{"formula": "tetragonal CuPt4", "sg": "I4/m, #87", "case": "+0.8% biaxial strain in the (001) plane", "xc": "MEAM (force field)", "volume [Å³ per atom]": 14.6}
{"formula": "GeAsSe", "sg": "C2/m", "xc": "HSE06+D3(BJ)", "volume [Å³ per atom]": 23.1, "measured": "GeAsSe (Pnna): volume 24.94 Å³/atom (diffraction)"}
{"formula": "trigonal Al2PSb", "sg": "P3m1, #156", "case": "+1% biaxial strain in the (0001) plane", "xc": "PBEsol", "volume [Å³ per atom]": 24.8}
{"formula": "trigonal RaPbSeO6", "sg": "P312, #149", "xc": "mTASK", "mean electron effective mass [electron masses]": 0.55}
{"formula": "triclinic HfSe2BrCl", "sg": "P1, #1", "xc": "rVV10", "mean electron effective mass [electron masses]": 1.08}
{"formula": "tetragonal Lu4Ir2AgAuC2", "sg": "I4/mmm, #139", "xc": "r2SCAN", "formation energy [eV per atom]": -0.72}
{"formula": "InAl2As3", "sg": "Imm2", "case": "-1.2% biaxial strain in the (001) plane", "xc": "HSE12", "calculated smallest direct gap [eV]": 2.230}
{"formula": "monoclinic InGa2TeSSe", "sg": "Cm, #8", "xc": "rVV10", "volume [Å³ per atom]": 28.5}
{"formula": "tetragonal dicobalt boride", "sg": "I4/mcm, #140", "xc": "PBEsol+DMFT", "largest lasting moment of a d shell in the paramagnet [μB]": 0.461, "largest instantaneous moment of a d shell [μB]": 1.494, "mass enhancement of the quasiparticles": 1.781}
{"formula": "orthorhombic NbMoPt4", "sg": "Pmmm, #47", "xc": "optB86b-vdW", "remark": "doubtful: it includes the strain energy of another functional's geometry", "formation energy [eV per atom]": -0.56}
{"formula": "triclinic Zn2Pb2BiAsSb2", "sg": "P1, #1", "xc": "r2SCAN", "formation energy [eV per atom]": -0.01}
{"formula": "monoclinic Sr3Al2As4", "sg": "C2/c, #15", "xc": "r2SCAN", "lattice constant a [Å]": 13.55, "lattice constant b [Å]": 10.47, "lattice constant c [Å]": 6.851, "density [g/cm³]": 4.213, "mean distance to the nearest neighbour [Å]": 2.679, "β of the conventional cell [°]": 90.66, "measured": "density 4.259 g/cm³ (monoclinic, 200 K, from X-ray cell)"}